First-principles data

Calculations on Cs2PuO3 [Cmc21] with r²SCAN+U yield a heat of formation of -2.47 eV atom⁻¹.
With r2SCAN, we obtain for AlIr<sub>2</sub>SrZr [I-4m2, #119] an average atomic basin volume of strontium from Bader analysis of 17.9 Å^3, an average atomic basin volume of zirconium from Bader analysis of 14.8 Å^3, an average atomic basin volume of iridium from Bader analysis of 31.8 Å^3 and an average atomic basin volume of aluminum from Bader analysis of 8.6 Å^3.
With r²SCAN+U, we obtain for AlCoO<sub>6</sub>Te [C2/c, #15] an effective mass of electrons of 9.40 m₀.
With r2SCAN, we obtain for CuPt<sub>3</sub>Ta [C2/c, #15] a Cu quadrupolar coupling magnitude of 15.5 MHz and a highest ν<sub>NQR</sub>(Cu) of 8.21 MHz.
With r2SCAN, we obtain for As<sub>2</sub>AuPd<sub>7</sub> [I4/mmm, #139] a heat of formation of -0.29 eV atom⁻¹.
Calculations on CdF<sub>6</sub>KTl [P312, #149] with r2SCAN yield a nearest-neighbour Tl–F distance of 2.18 Å, a nearest-neighbour Cd–F distance of 2.24 Å and a nearest-neighbour K–F distance of 2.67 Å.
With r2SCAN, we obtain for Ca<sub>3</sub>IrSr<sub>6</sub> [Cmcm, #63] a plasma energy ħω_p of 2.19 eV, a root-mean-square Fermi velocity of 3.25 ×10⁵ m/s, a product of electrical resistivity ρ and carrier mean free path λ of 36.1 ×10⁻¹⁶ Ω m², a lowest plasma frequency ω<sub>p</sub> of 2.05 eV, a ħω_p (max) of 2.35 eV and a ρ<sub>0λ</sub> along the best axis of 32.8 ×10⁻¹⁶ Ω m².
In experiments on Lu3Al5O12 (Ia-3d), the shear modulus is 115 GPa (single crystal, from single-crystal elastic constants), the Young's modulus is 300 GPa (ceramic), the Poisson's ratio is 0.247 (single crystal, from single-crystal elastic constants), the density is 6.7 g/cm³ (garnet) and the bulk modulus is 189 GPa (single crystal, from single-crystal elastic constants). With r2SCAN, we obtain for Lu3Al5O12 [Ia-3d] a shear modulus of elasticity of 116 GPa, a Young's modulus of 291 GPa, a ν of 0.25, a theoretical density of 6.72 g/cc, an inverse volume compressibility of 194 GPa and an A<sub>U</sub> of 0.01.
With r2SCAN, we obtain for Fe3PtO [Pm-3m] a N(E<sub>F</sub>) including spin-orbit coupling of 0.89 per eV per atom and a cohesive energy E<sub>c</sub> including the spin-orbit interaction of 4.76 eV atom⁻¹.
With r2SCAN, we obtain for Pt<sub>3</sub>RhSn<sub>4</sub> [P2/m, #10] a nearest-neighbour Rh–Sn distance of 2.70 Å and a nearest-neighbour Pt–Sn distance of 2.71 Å.
Calculations on CaNpO<sub>6</sub>Pt [P-31c, #163] with r2SCAN yield an average volume per atom of 13.8 Å³/atom.
Calculations on Br<sub>2</sub>OV [Immm, #71] with r²SCAN+U+rVV10 yield an in-plane electron effective mass of 0.31 m₀, an n-type DOS effective mass of 1.0 m₀, a N<sub>c</sub> at 300 K of 2.5e+19 per cm³, a gap to the next-higher conduction band in the same spin channel of 0.79 eV, an E<sub>CBM</sub>(opposite spin) − E<sub>CBM</sub> of 1.17 eV and a hole effective mass of 0.70 m₀.
With r²SCAN+rVV10, we obtain for ClSe<sub>2</sub>U [Cmcm, #63] a plasma energy ħω_p of 1.82 eV, a root-mean-square Fermi velocity of 3.10 ×10⁵ m/s, a product of electrical resistivity ρ and carrier mean free path λ of 49.3 ×10⁻¹⁶ Ω m², a lowest plasma frequency ω<sub>p</sub> of 0.07 eV, a ħω_p (max) of 2.53 eV and a ρ<sub>0λ</sub> along the best axis of 25.8 ×10⁻¹⁶ Ω m².
With r2SCAN, we obtain for Li2AgBi3Se6 [C2/m] a normalized first moment of the occupied Se 4p projected density of states about the VBM of -2.60 eV.
With r2SCAN, we obtain for CoNi8 [I4/mmm] a μ_Co of 2.09 Bohr magnetons.
With r²SCAN+rVV10, we obtain for CaMg<sub>5</sub>(CO<sub>3</sub>)(PO<sub>4</sub>)<sub>3</sub>(OH) [P-1, #2] an effective mass of holes in a direction inclined at 11° to [11−1] of 12 m₀ and a hole mass 26° off the bc-plane normal of 31 m₀.